Simulation summary

Crystal & Symmetry & System & experimental value & Functional & Remark & Result \\
\hline
In$_{4}$SbAs$_{2}$P & P$\bar{4}$2m & -3% biaxial strain in the (110) plane & - & GFN1-xTB (tight binding) & - & energy relative to the unstrained cell -21.11 meV/atom; mean in-plane stress, positive in tension 1.891 GPa \\
Pb3CdSeTe3 & Amm2 & - & - & PET-MAD-S 1.6 (machine-learned potential) & - & formation energy -0.5 eV per atom \\
cubic CsSnBr3 & Pm-3m & at 0.5 GPa & - & PBE+D3 & - & electron effective mass 0.10 electron masses \\
HfRuN$_{2}$ & P4/mmm & - & - & PET-OMat-S (machine-learned potential) & - & shear modulus (Hill average) 122.6 GPa; Young's modulus (Hill average) 318.2 GPa; elastic constant C11 416.2 GPa; elastic constant C12 243.5 GPa; elastic constant C13 117.7 GPa; elastic constant C33 574.1 GPa \\
ZrSi5C3Ge3 & P3m1 & - & - & PBE & - & density 4.021 g/cm³; mean distance to the nearest neighbour 2.082 Å; lattice constant a 3.547 Å; lattice constant c 18.40 Å; mean distance from the Zr site to its 3 nearest neighbours 2.164 Å \\
HfTiZr$_{2}$O$_{8}$ & C222 & - & - & vdW-DF-cx & doubtful: it includes the strain energy of another functional's geometry & formation energy -3.5 eV per atom \\
t-LaNbO$_{4}$ & - & +4.5% shear strain between [110] and [001] & - & PBE & - & mean distance to the nearest neighbour 1.975 Å; shortest distance from Nb to its first shell of neighbours 1.872 Å; longest distance from Nb to its first shell of neighbours 1.878 Å \\
Mg2SnSe6S & - & sheet & - & PW91 & - & calculated band gap 1.5 eV \\
PbZnSiSe$_{4}$ & I$\bar{4}$ & - & - & PBEsol & - & hole mass (harmonic mean over directions) 0.697 m_e \\
ZrTi$_{2}$N$_{3}$ & I4/mmm & - & - & PBEsol & - & formation energy -1.9 eV per atom \\
KMgP & P4/nmm & -4.5% biaxial strain in the (110) plane & - & HSE06@PBE & - & calculated smallest direct gap 2.884 eV \\
LaAlO$_{3}$ & I4/mcm & - & La2Al2O6 (R-3c): formation enthalpy = -3588 kJ/mol, or -3.7185 eV/atom (298 K) & PBE & doubtful: it includes the strain energy of another functional's geometry & formation energy -3.2 eV per atom \\
EuIn$_{2}$Si$_{2}$ & P4mm & +2.4% uniaxial strain along [001] & - & PBEsol & - & magnetic moment 1.4 μB per atom \\
In$_{2}$SbBi & P4mm & at 3 GPa & - & revPBE & - & calculated band gap 0.0 eV \\
CsRbSnCl$_{6}$ & F$\bar{4}$3m & - & - & rSCAN & doubtful & hole mass (harmonic mean over directions) 1.586 m_e \\
Li$_{3}$Pb & Fm$\bar{3}$m & - & volume = 18.69 Å³/atom (diffraction) & PW91 & - & volume 19 Å³ per atom \\
WNbSi$_{2}$ & R$\bar{3}$m & - & - & r²SCAN & - & calculated band gap 0.0 eV \\
B$_{3}$NPAs & Cm & at 2.5 GPa & - & GFN1-xTB (tight binding) & - & volume 10 Å³ per atom \\
Ge$_{3}$Si$_{3}$N$_{8}$ & R3 & +3% shear strain between [0001] and [11-20] & - & PBEsol & - & mean distance to the nearest neighbour 1.765 Å; shortest distance from Si to its first shell of neighbours 1.729 Å; longest distance from Si to its first shell of neighbours 1.789 Å \\
WMo3N4 & P-3m1 & - & - & optB88-vdW & doubtful: it includes the strain energy of another functional's geometry & formation energy -0.6 eV per atom \\
In$_{2}$GaAl$_{3}$Sb$_{3}$As$_{3}$ & Cm & - & - & r²SCAN & doubtful: the gap is so narrow that the bands may be inverted & electron effective mass 0.07 electron masses \\
BaBeTe$_{2}$ & R$\bar{3}$m & - & - & PBEsol & - & lowest optical phonon at the zone centre (negative if imaginary) -131.8 cm⁻¹ \\
Pb$_{2}$BiTaO$_{6}$ & R$\bar{3}$ & -2% uniaxial strain along [11-20] & - & PBE & - & lattice constant a 6.168 Å; lattice constant c 14.29 Å; density 9.675 g/cm³; mean distance to the nearest neighbour 2.151 Å; shortest distance from O to its first shell of neighbours 2.006 Å; longest distance from O to its first shell of neighbours 2.022 Å \\
LiIn & Pm$\bar{3}$m & - & - & PBEsol & - & density of states within about 0.2 eV of the Fermi level 0.291 states/eV per atom; mean Fermi velocity 12.38 10⁵ m/s; energy relative to the Fd-3m structure 2.80 meV/atom \\